| Formula | Symmetry | measured | Method | Result |
|---|---|---|---|---|
| ZnZr3 | #221 | - | the RPA on formation and cohesion (on r2SCAN's orbitals) | cohesive energy E_coh from ACFDT-RPA 4.84 eV atom⁻¹ |
| Ca7Ra6H26 | #12 | - | the RPA on formation and cohesion (on r2SCAN's orbitals) | cohesive energy E_coh from ACFDT-RPA 2.56 eV atom⁻¹; formation energy in the random phase approximation -0.52 eV atom⁻¹ |
| lead fluorosilicate | #166 | - | the RPA on formation and cohesion (on r2SCAN's orbitals) | cohesive energy E_coh from ACFDT-RPA 4.55 eV atom⁻¹; formation energy in the random phase approximation -3.07 eV atom⁻¹ |
| Ga3Ir | #136 | formation enthalpy -165 kJ/mol (298 K, direct synthesis calorimetry) | the RPA on formation and cohesion (on r2SCAN's orbitals) | cohesive energy E_coh from ACFDT-RPA 4.23 eV atom⁻¹; formation energy in the random phase approximation -0.372 eV atom⁻¹ |
| RuCoSr2O6 | #12 | - | the RPA on formation and cohesion (on r2SCAN's orbitals) | cohesive energy E_coh from ACFDT-RPA 4.85 eV atom⁻¹ |
| ThCr2Si2-type Co2ScSi2 | - | - | the RPA on formation and cohesion (on r2SCAN's orbitals) | cohesive energy E_coh from ACFDT-RPA 4.95 eV atom⁻¹ |
| Sn2Ga3Ir6B2 | #189 | - | the RPA on formation and cohesion (on r2SCAN's orbitals) | cohesive energy E_coh from ACFDT-RPA 5.74 eV atom⁻¹ |
| BaMgF4 | Cmcm | - | the RPA on formation and cohesion (on r2SCAN's orbitals) | cohesive energy E_coh from ACFDT-RPA 4.98 eV atom⁻¹; formation energy in the random phase approximation -3.97 eV atom⁻¹ |
| CaAsP2 | P-1 | - | the RPA on formation and cohesion (on r2SCAN's orbitals) | cohesive energy E_coh from ACFDT-RPA 3.42 eV atom⁻¹ |
| AsTeSe2 | P1 | - | the RPA on formation and cohesion (on r2SCAN's orbitals) | cohesive energy E_coh from ACFDT-RPA 2.47 eV atom⁻¹ |
| BaLi2P2 | #139 | - | the RPA on formation and cohesion (on r2SCAN's orbitals) | cohesive energy E_coh from ACFDT-RPA 3.27 eV atom⁻¹; formation energy in the random phase approximation -1.00 eV atom⁻¹ |
| arsenic trioxide | #4 | As2O3 (phase not stated): cohesive energy 4.16 eV per atom (heats of formation), formation enthalpy -156.4 kcal/mol (298 K) | the RPA on formation and cohesion (on r2SCAN's orbitals) | cohesive energy E_coh from ACFDT-RPA 3.95 eV atom⁻¹; formation energy in the random phase approximation -1.35 eV atom⁻¹ |
| TaBaO3 | #221 | - | the RPA on formation and cohesion (on r2SCAN's orbitals) | cohesive energy E_coh from ACFDT-RPA 6.56 eV atom⁻¹; formation energy in the random phase approximation -3.11 eV atom⁻¹ |
| Rh8Ti | #139 | - | the RPA on formation and cohesion (on r2SCAN's orbitals) | cohesive energy E_coh from ACFDT-RPA 5.78 eV atom⁻¹ |
| Ca2Al2O5 | Ima2 | Ca2Al2O5 (phase not stated): formation enthalpy -704 kcal/mol (298 K) | the RPA on formation and cohesion (on r2SCAN's orbitals) | cohesive energy E_coh from ACFDT-RPA 5.79 eV atom⁻¹; formation energy in the random phase approximation -3.37 eV atom⁻¹ |
| CNS2F5 | #2 | - | the RPA on formation and cohesion (on r2SCAN's orbitals) | cohesive energy E_coh from ACFDT-RPA 3.22 eV atom⁻¹; formation energy in the random phase approximation -0.89 eV atom⁻¹ |
| L12 Ni3Co | - | - | the RPA on formation and cohesion (on r2SCAN's orbitals) | cohesive energy E_coh from ACFDT-RPA 4.27 eV atom⁻¹ |
| rock-salt magnesium selenide | - | formation enthalpy -272.3 kJ/mol, or -1.411 eV/atom (rocksalt, 298 K); MgSe (phase not stated): cohesive energy 662 kJ/mol (heats of formation) | the RPA on formation and cohesion (on r2SCAN's orbitals) | cohesive energy E_coh from ACFDT-RPA 3.40 eV atom⁻¹; formation energy in the random phase approximation -1.53 eV atom⁻¹ |
| Al2BaTe2Se2 | #66 | - | the RPA on formation and cohesion (on r2SCAN's orbitals) | cohesive energy E_coh from ACFDT-RPA 3.81 eV atom⁻¹; formation energy in the random phase approximation -1.32 eV atom⁻¹ |
| corundum-type thallium(III) oxide | - | Tl2O3 (Ia-3): cohesive energy 3.12 eV per atom (heats of formation), formation enthalpy -390.6 kJ/mol, or -0.8097 eV/atom (298 K) | the RPA on formation and cohesion (on r2SCAN's orbitals) | cohesive energy E_coh from ACFDT-RPA 3.14 eV atom⁻¹; formation energy in the random phase approximation -0.78 eV atom⁻¹ |
| Ti2CS | P63/mmc | - | the RPA on formation and cohesion (on r2SCAN's orbitals) | cohesive energy E_coh from ACFDT-RPA 6.13 eV atom⁻¹ |
| Ba8As5H | #82 | - | the RPA on formation and cohesion (on r2SCAN's orbitals) | cohesive energy E_coh from ACFDT-RPA 3.40 eV atom⁻¹ |
| germanium ditelluride | #122 | - | the RPA on formation and cohesion (on r2SCAN's orbitals) | cohesive energy E_coh from ACFDT-RPA 2.79 eV atom⁻¹; formation energy in the random phase approximation -0.023 eV atom⁻¹ |
| Al2BeS4 | #121 | - | the RPA on formation and cohesion (on r2SCAN's orbitals) | cohesive energy E_coh from ACFDT-RPA 4.29 eV atom⁻¹; formation energy in the random phase approximation -1.35 eV atom⁻¹ |
| magnesium chloride diammoniate | #74 | Mg(NH3)2Cl2 (Cmmm): formation enthalpy -895.3 kJ/mol (single crystal) | the RPA on formation and cohesion (on r2SCAN's orbitals) | cohesive energy E_coh from ACFDT-RPA 3.35 eV atom⁻¹; formation energy in the random phase approximation -0.88 eV atom⁻¹ |
| ordered Mg0.5Zn0.5Se0.5S0.5 | #156 | - | the RPA on formation and cohesion (on r2SCAN's orbitals) | cohesive energy E_coh from ACFDT-RPA 3.19 eV atom⁻¹; formation energy in the random phase approximation -1.294 eV atom⁻¹ |
| NaCl-type strontium oxide | - | cohesive energy 240.9 kcal/mol (experimental atomization energy per formula unit), formation enthalpy -592 kJ/mol (298 K) | the RPA on formation and cohesion (on r2SCAN's orbitals) | cohesive energy E_coh from ACFDT-RPA 5.03 eV atom⁻¹; formation energy in the random phase approximation -3.03 eV atom⁻¹ |
| SrP | #189 | - | the RPA on formation and cohesion (on r2SCAN's orbitals) | cohesive energy E_coh from ACFDT-RPA 3.65 eV atom⁻¹; formation energy in the random phase approximation -1.21 eV atom⁻¹ |
| Ru5TaSi4 | #123 | - | the RPA on formation and cohesion (on r2SCAN's orbitals) | cohesive energy E_coh from ACFDT-RPA 6.43 eV atom⁻¹; formation energy in the random phase approximation -0.548 eV atom⁻¹ |
| tetragonal silver indium selenide | - | cohesive energy 3.122 eV per atom (heat of atomization) | the RPA on formation and cohesion (on r2SCAN's orbitals) | cohesive energy E_coh from ACFDT-RPA 2.99 eV atom⁻¹ |
| zinc-blende cadmium telluride | - | cohesive energy 2.08 eV per atom (β, 298 K), formation enthalpy -24.3 kcal/mol (298 K) | the RPA on formation and cohesion (on r2SCAN's orbitals) | cohesive energy E_coh from ACFDT-RPA 2.14 eV atom⁻¹; formation energy in the random phase approximation -0.53 eV atom⁻¹ |
| α-boron oxide | - | cohesive energy 6.4718 eV per atom (hexagonal, 0 K), formation enthalpy -1272.8 kJ/mol (α (hexagonal), single crystal) | the RPA on formation and cohesion (on r2SCAN's orbitals) | cohesive energy E_coh from ACFDT-RPA 6.29 eV atom⁻¹; formation energy in the random phase approximation -2.58 eV atom⁻¹ |